When trigonal Sr3Ag2Sn2P4 in #164 is calculated with PET-OMat-S (machine-learned potential), the lowest optical phonon at the zone centre (negative if imaginary) is 45.73 cm⁻¹.

When Ba4Mn4Sn3Ge in I4mm is calculated with DFT-PBEsol (remark: not the ground state), the transverse speed of sound in a polycrystal is 1.778 km/s and the elastic Debye temperature is 194.0 K.

When rhombohedral ordered PbSe0.6Te0.4 in #160 is calculated with DFT-PBEsol, the energy of formation is -0.2 eV per atom.

We ran DFT-HSE06 on GdSnN in P4/nmm (at 1 GPa) and found that its theoretical band gap is 0.0 eV.

We ran DFT-PBEsol on Au2CuPS4 in I-4 and found that its energy of formation is -0.1 eV per atom.

When orthorhombic AgZnIn2 in #38 is calculated with PET-OMat-S (machine-learned potential), the shear modulus (Hill average) is 13.21 GPa, the Young's modulus (Hill average) is 36.02 GPa, the Poisson's ratio (Hill average) is 0.363, the longitudinal speed of sound in a polycrystal is 2.837 km/s, the transverse speed of sound in a polycrystal is 1.315 km/s and the elastic Debye temperature is 157.6 K.

When 2H-CuAlO2 in #194 (-2.4% biaxial strain in the (11-20) plane) is calculated with DFT-r2SCAN, the static permittivity is 9. Experiment gives unstrained CuAlO2 (R-3m) a static permittivity of 5.5 (single crystal, along c, polarized infrared reflectance).

We ran DFT-PBEsol on monoclinic ordered AuAlS0.5Se1.5 in #5 and found that its density is 6.642 g/cm³, its mean distance to the nearest neighbour is 2.375 Å, its lattice constant a is 11.68 Å and its mean distance from Al to its 4 nearest neighbours is 2.398 Å.

We ran r2SCAN+SOC on rhombohedral ordered Mg0.75Zn0.25Se0.5Te0.5 in #160 and found that its volume is 29 Å³ per atom.

We ran PET-MAD-S 1.6 (machine-learned potential) on tetragonal HfTa2W3C6 in #99 and found that its lowest optical phonon at the zone centre (negative if imaginary) is 56.70 cm⁻¹.

When orthorhombic Ir5RhCo4 in #38 is calculated with DFT-PBEsol, the density of states within about 0.4 eV of the Fermi level is 1.314 states/eV per atom, the spin polarisation near the Fermi level is -3.13 %, the largest spin moment on one atom is 1.078 μB and the energy of mixing from Rh3Co2 and Ir3Co2 in the I4/mmm structure is -5.920 meV/atom.

When VCrNi8 in P4/m (+2.4% biaxial strain in the (001) plane) is calculated with DFT-HSE06, the density of states within about 0.2 eV of the Fermi level is 0.492 states/eV per atom, the energy relative to the unstrained cell is 6.005 meV/atom and the mean in-plane stress, positive in tension is 3.838 GPa.

When tetragonal Cu4As in #87 (+1.2% uniaxial strain along [110]) is calculated with DFT-r2SCAN, the density of states within about 0.2 eV of the Fermi level is 0.289 states/eV per atom, the energy relative to the unstrained cell is 0.523 meV/atom and the uniaxial stress, positive in tension is 1.054 GPa.

When hexagonal PdAgC2 in #194 (on the lattice of PdAgO2) is calculated with LDA (VWN), the density of states within about 0.2 eV of the Fermi level is 0.880 states/eV per atom.

When cubic ordered LiCl0.75Br0.25 in #221 (+2.4% biaxial strain in the (001) plane) is calculated with DFT-HSE06, the theoretical smallest direct gap is 7.092 eV, the energy relative to the unstrained cell is 3.185 meV/atom and the mean in-plane stress, positive in tension is 1.127 GPa.

When orthorhombic SrAu2GaSn in #44 is calculated with DFT-r2SCAN, the bulk modulus is 64 GPa.

We ran EV93 on monoclinic ordered Rb0.5Na0.5InBr2 in #10 (remark: doubtful) and found that its hole mass (harmonic mean over directions) is 1.525 m_e.

We ran DFT (LDA) on hexagonal RuPd5 in #189 and found that its theoretical band gap is 0.0 eV.

We ran DFT (LDA) on CaMo2O5 in P21/m (-1.5% biaxial strain in the (100) plane) and found that its density of states within about 0.4 eV of the Fermi level is 0.432 states/eV per atom.

We ran SevenNet-l3i5 (machine-learned potential) on tetragonal B2CS in #122 (remark: without LO-TO splitting) and found that its top optical phonon is 909 cm⁻¹.

We ran PET-OMAD-S (machine-learned potential) on tetragonal Zr2Pt2GaSb in #122 (+0.8% uniaxial strain along [110]) and found that its energy relative to the unstrained cell is 0.727 meV/atom and its uniaxial stress, positive in tension is 1.408 GPa.

When monoclinic ordered Cs0.5Rb0.5PbF3 in #6 is calculated with PET-MAD-S 1.6 (machine-learned potential) (remark: without LO-TO splitting), the top optical phonon is 439 cm⁻¹.

When tetragonal Al3BN2P2 in #115 (+0.8% biaxial strain in the (001) plane) is calculated with optB88-vdW, the volume is 13 Å³ per atom.

We ran r2SCAN+rVV10+SOC on rhombohedral ordered In0.8Al0.2N in #160 and found that its energy of formation is -0.4 eV per atom.

We ran vdW-DF-cx on hexagonal Ag5Sn in #189 and found that its theoretical band gap is 0.0 eV.

When rhombohedral CdIn2PbO6 in #148 is calculated with DFT-r2SCAN, the density is 7.520 g/cm³, the mean distance to the nearest neighbour is 2.137 Å, the lattice constant a is 5.640 Å, the lattice constant c is 15.52 Å and the mean distance from the Pb site to its 6 nearest neighbours is 2.188 Å.

We ran DFT-PBEsol on Cd5S2Se2Te in Imm2 and found that its volume is 28 Å³ per atom.

When orthorhombic TiNbCN in #25 is calculated with DFT-PBEsol (remark: without LO-TO splitting), the top optical phonon is 601 cm⁻¹.

When orthorhombic CaLaAg4 in #44 is calculated with DFT-r2SCAN (remark: without LO-TO splitting), the top optical phonon is 169 cm⁻¹.

We ran DFT-HSE06 on tetragonal In2PdNi in #123 (+4.5% shear strain between [001] and [100]) (remark: without LO-TO splitting) and found that its top optical phonon is 197 cm⁻¹.

When triclinic CdPb5S2Se4 in #1 (on the lattice of CdHg5S2Se4) is calculated with DFT-r2SCAN, the lowest optical phonon at the zone centre (negative if imaginary) is 18.10 cm⁻¹.

When hexagonal CSi3 in #187 (+2.25% biaxial strain in the (0001) plane, other dimensions held) is calculated with MEAM (force field), the lowest optical phonon at the zone centre (negative if imaginary) is -93.28 cm⁻¹.